compound; space group; system; measured; theory; result
monoclinic MoTa6; No. 12; [010] axis strained uniaxially by +3%; -; optB88-vdW; density of states within about 0.2 eV of the Fermi level 1.111 states/eV per atom
monoclinic ordered CdS0.5Se0.5; No. 8; -; -; PET-OMAD-S (machine-learned potential); formation energy -0.6 eV per atom
orthorhombic B2MnMoW; No. 65; (001) in-plane biaxial strain of -2.25%; -; PBEsol; "lattice constant a 7.931 Å; lattice constant b 7.946 Å; lattice constant c 3.213 Å; density 11.69 g/cm³; mean distance to the nearest neighbour 2.103 Å; shortest distance from Mo to its first shell of neighbours 2.296 Å"
orthorhombic S4SnSr2; No. 40; -; volume 26.61 Å³/atom (diffraction); PET-OMAD-S (machine-learned potential); volume 26 Å³ per atom